We ran HISS on Mn2FeIn in P4/mmm and found that its theoretical energy band gap is 0.00 eV.

Experimentally, FeAl (Pm-3m) at ambient pressure has an ordered moment of 0 μB (for Fe). We ran PBEsol on FeAl in Imma (at 4 GPa) and found that its density of states within about 0.2 eV of the Fermi energy is 0.811 states/eV per atom, its Fermi velocity averaged over the Fermi surface is 1.748 10⁵ m/s and its largest local magnetic moment (spin contribution) is 0.000 μ_B.

When LaZr3 in P-6m2 is calculated with HISS+SOC, the theoretical energy band gap is 0.00 eV.

We ran r2SCAN on AgCuGa2O4 in P-6m2 (at 4.5 GPa) and found that its softest optical mode frequency at q = 0 (negative if unstable) is 40.31 cm⁻¹.

When LaAlIn2O6 in R-3 is calculated with HSE06+BSE, the refractive index at 589 nm including excitonic effects is 2.051.

When ordered Mg0.75Hg0.25S in Cmmm is calculated with GW (G₀W₀@PBEsol), the theoretical energy band gap is 1.04 eV.

When ordered Al0.5Ga0.5Te in P4/mmm is calculated with OFR2, the V/N is 24.3 Å3/atom.

When Sr2SiF8 in C2/m ([001] axis strained uniaxially by +3%) is calculated with SevenNet-l3i5 (machine-learned potential) (remark: without LO-TO splitting), the top zone-centre optical mode is 782 cm⁻¹.

When K2MgGeS4 in I-42m is calculated with r2SCAN+rVV10, the theoretical energy band gap is 3.30 eV.

When GaBP2 in P3m1 (+2.4% biaxial strain parallel to (10-10)) is calculated with PBEsol on HSE06 bands+SOC, the directionally averaged electron mobility at 300 K is 682.4 cm²/Vs, the average electron mobility in the strained plane at 300 K is 852.6 cm²/Vs, the μ_p at 300 K (isotropic average) is 688.0 cm²/Vs, the average hole drift mobility in the plane of strain at 300 K is 376.0 cm²/Vs and the hole mobility perpendicular to the strained plane at 300 K is 1312 cm²/Vs.

We ran MS-PBEl on Au2CuPSe4 in I-4 and found that its formation energy per atom is 0.08 eV/atom.

When Ag3InSb2 in I4/mmm is calculated with r2SCAN, the softest optical mode frequency at q = 0 (negative if unstable) is -33.77 cm⁻¹.

When VFe3 in Pm-3m is calculated with LDA, the net magnetization is 0.50 μB/atom.

We ran EV93 on CsAlS2 in Ama2 and found that its electron effective mass is 0.44 m_e.

We ran MACE-MPA-0 (machine-learned potential) on La4Cu2AuGe in Pmm2 and found that its bulk modulus K is 45 GPa.

We ran HSE06 on ordered CdS0.8Se0.2 in R3m (at 6 GPa) and found that its V/N is 24.0 Å3/atom.

When Pb2HgO2I2 in C2/m is calculated with evGW0@r2SCAN, the theoretical lowest direct bandgap is 3.159 eV.

We ran PBEsol+SOC on AlPd3 in R-3m and found that its density of states within about 0.4 eV of the Fermi energy is 0.743 states/eV per atom.

We ran PET-OMAD-S (machine-learned potential) on MgZn5Se2Te4 in P3m1 and found that its formation energy per atom is -0.56 eV/atom.

We ran r2SCAN+SOC on ordered Ga0.75Al0.25As0.25Sb0.75 in P3m1 ([11-20] axis strained uniaxially by -1%) and found that its V/N is 27.3 Å3/atom.

When ordered In0.25Al0.75P0.5Sb0.5 in C2 (in the unit cell of InGa3P2Sb2) is calculated with r2SCAN, the mean nearest-neighbour (NN) spacing is 2.471 Å and the mean distance between the aluminum site and the 4 closest atoms is 2.519 Å.

Experimentally, In0.25Ga0.75Sb (alloy, F-43m) has a band gap of 0.5 eV (polycrystal, 300 K, electrical and optical). We ran HSE12s on ordered In0.25Ga0.75Sb in P-4m2 and found that its theoretical energy band gap is 0.62 eV.

We ran PBEsol+DMFT on Ta4NiCo in I422 ([001] axis strained uniaxially by +0.5%) and found that its theoretical energy band gap is 0.00 eV.

When IrSF in P3m1 is calculated with PBEsol+D3(BJ)-ATM+SOC, the elastic modulus C13 is 35.63 GPa, the elastic modulus C33 is 46.00 GPa, the elastic modulus C44 is 23.32 GPa and the isotropic Poisson ratio (VRH) is 0.260.